First-principles data

According to the Bethe-Salpeter equation (on r2SCAN's bands, from HSE06's gap), monoclinic Rb2LiVO4 (Cc, monoclinic) (gap: HSE06) has a first bright exciton energy (based on the HSE06 gap) of 3.20 eV. At the hybrid DFT (HSE06) level, hexagonal Ba3(BO3)As (P6_3/mmc, hexagonal) shows a calculated E_gap of 2.3 eV. At the DFT (r2SCAN) level, tetragonal CsCd4P3 (P4/mmm, tetragonal) (temperature: 300) shows a highest-to-lowest directional ratio of lattice thermal conductivity κ_l at 300 K obtained by solving the BTE with r2SCAN force constants of 3.08, a ratio of coherence conductivity κ_c to total lattice thermal conductivity κ_L at 300 K (BTE with the r2SCAN functional) of 11 % and a Γ_4ph/Γ_total of heat-carrying phonons at 300 K (r2SCAN, BTE) of 19 %. According to DFT (r2SCAN), hexagonal Pb3SnSiS7 (P6_3, hexagonal) has a heat of formation of -0.7 eV per atom. According to DFT (r2SCAN), hexagonal ThRhSi (P-6m2, hexagonal) has a heat of formation of -1.0 eV per atom. According to DFT (r2SCAN), trigonal Na2HfF6 (sodium hexafluorohafnate(IV)) (P321, trigonal) has a static dielectric constant ε_0 of 5. At the DFT (r2SCAN) level, monoclinic Ba(SCN)2 (barium thiocyanate) (C2/m, monoclinic) shows an electronic dielectric constant of 3.10, a lowest optical phonon frequency at Γ of 57 cm^-1 and a highest Γ-point phonon frequency including LO–TO splitting of 2146 cm^-1. According to PBEsol, at 300 K with vibrations, tetragonal YBe2Al2 (I4/mmm, tetragonal) has a vibrationally corrected PBEsol equilibrium volume at 300 K of 15.62 Å³ per atom. At the DFT (r2SCAN) level, monoclinic NaSb (P2_1/c, monoclinic) shows a V/N of 30 Å³ per atom. Experimentally, it has a volume of 29.80 Å³/atom (diffraction). At the r2SCAN+rVV10 level, tetragonal CsHfF5 (P4/m, tetragonal) shows a density of 4.77 g/cm^3, a signed distance to the hull of all other phases (positive above) of 99 meV/atom and a cohesive energy of 5.52 eV per atom. According to r2SCAN+rVV10, monoclinic Cs2CuPSe4 (C2, monoclinic) has a net magnetization of 0.0 μB per atom. At the r2SCAN+rVV10 level, orthorhombic Lu2Te3 (lutetium sesquitelluride) (Fddd, orthorhombic) shows a lowest optical phonon frequency at Γ of 34 cm^-1 and a highest Γ-point phonon frequency including LO–TO splitting of 171 cm^-1. At the DFT (r2SCAN) level, orthorhombic CsSrAsO4 (Cmcm, orthorhombic) shows a net magnetization of 0.0 μB per atom. According to DFT-PBEsol, Ti5ZnBi3 (P63/mcm) has a fully quasi-harmonic average linear thermal expansivity at 300 K using the PBEsol functional of 12.5 ×10⁻⁶ K⁻¹, a magnitude ratio of negative to positive mode contributions to the CTE at 300 K (PBEsol) of 0.0 % and a PBEsol-calculated average linear TEC mismatch with a 21 × 10⁻⁶ K⁻¹ target at T = 300 K of 9.2 ×10⁻⁶ K⁻¹. According to r2SCAN, averaged at 300 K, Ac2ThO4Te (P4/mmm) has an average hole effective mass of 0.67 m₀. At the r2SCAN+rVV10 level, tetragonal Na2SrSbH (P4/mbm, tetragonal) shows a m_h* along the heaviest direction of 2.28 m₀, a separation ΔE between the top valence band and the next lower band at the hole band edge of 0.00 eV, a smallest splitting between the lowest and next conduction bands near the conduction band minimum of 0.00 eV, a minimum VB1–VB2 splitting over states near the VBM of 0.00 eV, a magnitude of the exchange splitting of the conduction band edge of 0.00 eV and an abs(E_v↑ − E_v↓) of 0.00 eV. According to DFT (r2SCAN), cubic NbH (niobium monohydride) (Fm-3m, cubic) has a calculated E_gap of 0.0 eV. According to hybrid DFT (HSE06), orthorhombic SrClF (strontium chloride fluoride) (Pnma, orthorhombic) has a calculated E_gap of 7.6 eV. According to r2SCAN+rVV10, orthorhombic HfSnTe4 (Cmc2_1, orthorhombic) has a heat of formation of -0.6 eV per atom. At the isotropic Eliashberg theory in PBEsol level, orthorhombic YGe3 (Cmcm, orthorhombic) shows a T_c (isotropic Migdal–Eliashberg) of 1.7 K. At the DFT (r2SCAN) level, BaI2 (Pmn21) shows a high-frequency dielectric constant ε_∞ (r2SCAN) of 3.51. According to DFT (r2SCAN), ScNiOsH6 (F-43m) has a heat of formation of -0.2 eV per atom. At the DFT (r2SCAN) level, BaZnGe (P63/mmc) shows a net magnetization of 0.0 μB per atom. At the DFT (r2SCAN) level, LiCuAl (P-62m) shows a V/N of 13 Å³ per atom.